DFT results

crystal, space group, case, measured, theory, remark, result
TiSi₂C₃, I4̄m2, "biaxially strained by +3% in the (001) plane, cell otherwise fixed", -, PBE, doubtful, mean electron mass 0.32 electron masses
HfRh3, Pm-3m, -, -, LDA, -, density of states within about 0.2 eV of the Fermi level 0.873 states/eV per atom; mean Fermi velocity 4.413 10⁵ m/s
wurtzite silver monoiodide, -, -, volume 34.03 Å³/atom (diffraction), GFN1-xTB (tight binding), -, volume 36.0 Å³ per atom
LiGa2, Fm-3m, -, -, PBEsol, -, volume 16.8 Å³ per atom